Compound, Space group, Case, measured, Theory, Remark, Result
gamma-gallium selenide, -, -, band gap 2.1 eV (Photoluminescence), r2SCAN+D4, -, computed minimum direct band gap 1.443 eV
Ga5InN6, P3m1, "neutral N vacancy (site 5 of 6), 48-atom cell", -, DFT-LDA, -, computed maximum bandgap in the neighbourhood of the Fermi energy 1.115 eV; computed E_gap (HOMO-LUMO) 0.000 eV
Ba5Sr3Zn4S12, Pm, -, -, PET-MAD-S 1.6+D3(BJ) (machine-learned potential), -, bulk modulus 50 GPa
(100)-oriented Al2GaAs3 surface, I-4m2, film 4.0 angstroms in thickness, -, GGA-PBE, -, ionization energy 5.50 eV
SnGeSSe, P2_1/m, -, -, rev-vdW-DF2, -, average interlayer spacing 11.29 Å
SnGeSi14, P-42m, "substitutional Al impurity at the Si site (site 1 of 5), 1 of 28 replaced", -, GGA-PBE, -, substitutional energy 0.65 eV
Ta4VC5, Immm, -, -, PET-OMat-S (machine-learned potential), -, bulk modulus 306 GPa
Sn3Si5, P-43m, -, -, GGA-PBE, -, volume per atom 25.8 Å³ per atom
EuAl3Ga, I4mm, -, -, GGA-PBE, -, volume per atom 20.6 Å³ per atom
MnAu4, I4/m, "(110) surface, 9.1 Å film", -, r2SCAN meta-GGA, doubtful: it includes the strain energy of another functional's geometry, specific surface energy 1.15 J/m2
GaAlAs2, P1, "substitutional Zn impurity at the Ga site (site 2 of 2), 1 of 8 replaced", -, r2SCAN meta-GGA, -, computed maximum bandgap in the neighbourhood of the Fermi energy 1.613 eV; computed E_gap (HOMO-LUMO) 0.000 eV
Sn2Si3Ge3C2, P3m1, -, -, GGA-PBE, -, density of states within about 0.4 eV of the Fermi energy 0.194 states/eV per atom
Zr2Ti3N5, C2/m, "neutral N vacancy (next to 2 Ti and 4 Zr), 30-atom supercell", -, r2SCAN meta-GGA, -, density of states within about 0.4 eV of the Fermi energy 0.418 states/eV per atom
Zr2CN, R-3m, "substitutional Ti impurity at the Zr site, 1 of 14 replaced", -, r2SCAN meta-GGA, -, substitutional energy 0.53 eV
AgTaS3, Cmcm, -, -, WC, doubtful: it includes the strain energy of another functional's geometry, formation energy -0.79 eV per atom
(100)-oriented GaAl4As5 surface, I-4, film 18.0 angstroms in thickness, -, GGA-PBE, -, ionization energy 4.84 eV
SnGeSeTe, R3m, -, -, MACE-MPA-0 (machine-learned potential), -, "shear modulus (VRH average) 13.57 GPa; E_Hill 35.11 GPa; ν_VRH 0.294; polycrystalline longitudinal elastic wave velocity vl 2.838 km s⁻¹; speed of sound (shear waves, polycrystal) 1.533 km s⁻¹; elastic-constant Debye temperature TD 166.6 K"
NbW6, C2/m, "(110) surface, 4.4 Å film", -, GGA-PBE, -, specific surface energy 3.31 J/m2
HfSSe, Cm, "2D sheet, 2 layers thick", -, HSE06@PBE, -, computed minimum direct band gap 1.619 eV
Ca2F3Cl, R3m, -, -, GGA-PBE, -, volume per atom 17.4 Å³ per atom
silver indium telluride, R3m, "substitutional Mg impurity at the Ag site, 1 of 7 replaced", -, GGA-PBE, -, density of states within about 0.4 eV of the Fermi energy 0.212 states/eV per atom
TiWRh2, P4/mmm, "(110) surface, 3.9 Å film", -, GGA-PBEsol, -, vacuum work function 4.40 eV
HfZr2TiO8, I-42m, -, -, MACE-MPA-0 (machine-learned potential), -, formation energy referenced to the I-42m phases of Zr3TiO8 and Hf3TiO8 -0.019 meV per atom
CuSnO2, P4mm, "Au substituting for Cu, 1 in 8", -, PBE+D3(BJ), -, substitutional energy 1.39 eV